Calculated properties

Compound & Symmetry & Case & observed & Theory & Remark & Result \\
\hline
cubic magnesium tin sulfide (Mg₂SnS₄) & Fd-3m, cubic & - & - & r2SCAN & - & m_e* 0.16 mₑ \\
Mg3TaS4 & Cmmm & - & - & r²SCAN-L & - & N(E) within ~0.2 eV of E_F 0.391 states/eV per atom \\
rhombohedral Sn₄CdSe₂Te₃ & R3m, rhombohedral & - & - & GW (G₀W₀@r²SCAN) & - & theoretical bandgap 0.23 eV \\
monoclinic Mo₂Ir₃Co₃ intermetallic & Pm, monoclinic & uniaxially strained by +1.5% along [100] & - & PBEsol & - & volume 12.9 Å^3/atom \\
InSbSe2Te & P3m1 & - & - & HSE12 & - & theoretical direct gap E_g,dir 0.997 eV \\
tetragonal Hg₂Mg₃S₄Se & I-4m2, tetragonal & - & - & PBEsol & - & Debye temperature derived from elastic moduli 216.7 K \\
tetragonal NpGa₃ intermetallic & P4/mmm, tetragonal & ε = +2.25% along [110], all other strain components zero & unstrained NpGa3 (Pm-3m): ordered moment = 1.5 μB (for Np, Mössbauer spectroscopy) & optB86b-vdW & not the ground state & N(E) within ~0.4 eV of E_F 1.673 states/eV per atom; largest atomic spin magnetic moment 3.502 Bohr magnetons \\
AuCu3-type PuAl₃ & - & - & - & r2SCAN & not the ground state & volume 19.4 Å^3/atom \\
cubic Cs₂SiF₆ & Fm-3m, cubic & - & - & RS-DDH & - & theoretical direct gap E_g,dir 12.53 eV \\
orthorhombic indium bismuth sulfide (In₂BiS₄) & Imma, orthorhombic & ε = +4.5% along [010], all other strain components zero & - & MS-PBEl & doubtful: the average over energy may be far from the value at the Fermi level itself, and can even change the other way & N(E) within ~0.4 eV of E_F 0.249 states/eV per atom \\
MoSi2-type HfPd₂ & - & - & - & PET-OMat-S (machine-learned potential) & - & C44 56.55 GPa; Voigt-Reuss-Hill Poisson ratio ν_VRH 0.370 \\
monoclinic magnesium cadmium zinc oxide (MgCdZn₂O₄) & Pm, monoclinic & under biaxial strain of +1% in the (010) plane & - & PBEsol & doubtful: the k-mesh, or the interpolation on it, may be too coarse & static dielectric constant κ 10.0 \\